DFT results

Q: What does HSE03 give for Au₂Y₃Ge [P4/mmm]?
A: The calculated VBM–CBM gap is 0.0 eV.

Q: What does PET-OMAD-S (machine-learned potential) give for Ru₃Ta₂Sc [P4/mmm]?
A: The Hill-averaged shear modulus G_H is 84.02 GPa, the E_VRH is 221.6 GPa, the second-order elastic constant C11 is 313.6 GPa, the second-order elastic constant C12 is 161.5 GPa, the second-order elastic constant C13 is 151.1 GPa and the second-order elastic constant C33 is 284.5 GPa.

Q: What does PET-OMAD-S (machine-learned potential) give for C40 TaGe₂ (under an applied pressure of 10 GPa) (remark: without LO-TO splitting)?
A: The highest phonon wavenumber at q = 0 (without LO–TO splitting) is 269 cm^-1.

Q: What does HSEsol give for Al₉WNbTi [Fmm2]?
A: The calculated VBM–CBM gap is 0.0 eV.

Task: estimate the HSE03 result for Cd₃Au₂ [P3̄m1] (remark: without LO-TO splitting).
Answer: highest phonon wavenumber at q = 0 (without LO–TO splitting) 150 cm^-1

Task: estimate the PET-OMAD-S (machine-learned potential) result for InSbTe4 [C2/m].
Answer: cell volume per atom 30 A^3/atom

Task: estimate the PBEsol+D3(BJ) result for AuNa₃O [Pm3̄m].
Answer: cell volume per atom 18 A^3/atom

Q: What does GFN1-xTB (tight binding) give for Pt?
A: The cell volume per atom is 17 A^3/atom.
Experiment gives it a volume of 15.09 Å³/atom (diffraction).

Task: estimate the HSEsol+SOC result for chalcopyrite ZnGeP2 [I-42d] (-1% biaxial strain in the (110) plane).
Answer: calculated VBM–CBM gap 1.8 eV
When unstrained ZnGeP2 (chalcopyrite, I-42d) is measured, the band gap is 2.2 eV (0 K, direct).

Task: estimate the PBEsol result for Ni₂PdGe₄ [R3̄m].
Answer: second-order elastic constant C33 263.8 GPa, second-order elastic constant C44 63.60 GPa, ν_H 0.331, longitudinal sound speed in the polycrystalline material 5.069 km/s, aggregate shear-wave velocity V_S 2.550 km/s and elastic-constant Debye temperature T_D 344.9 K

Q: What does r2SCAN give for Mo₂TiZrSi₂ [P4mm]?
A: The formation enthalpy is -0.6 eV/atom.

Q: What does PBEsol give for HgZr₅ [P4/mmm]?
A: The calculated VBM–CBM gap is 0.0 eV.